{"compound": "Cu", "space_group": "Fm-3m", "method": "MS-B86bl", "atomic volume [Å³/atom]": 11.4, "expt.": "volume 11.81 Å³/atom (diffraction)"}